DFT results

With PBE, we obtain for HgTi [#129] an average volume per atom of 20 Å^3/atom. Experiment gives HgTi (P4/mmm) a volume of 18.29 Å³/atom (diffraction). With r²SCAN+rVV10 with independent particles and HSE06's gap, where absorption reaches 1 per μm, we obtain for K2BeTe2 [Ibam] (remark: by direct transitions alone, 0.19 eV above the indirect gap) a photon energy at α = 1 × 10⁴ cm⁻¹ of 3.52 eV. With PBE, we obtain for Sn$_2$Tc [#140] an average volume per atom of 20 Å^3/atom. Calculations on AuPd$_2$H$_2$ [#139] with PBEsol yield an Allen–Dynes logarithmic average frequency of 21.0 meV, a London penetration depth λ$_L$ in the clean limit of 46 nm, an intrinsic coherence length ξ$_0$ of 48 nm, a relative spread of the superconducting gap Δ$_k$ across the Fermi surface of 97 % and a λ⟨ω²⟩ of 1206 meV².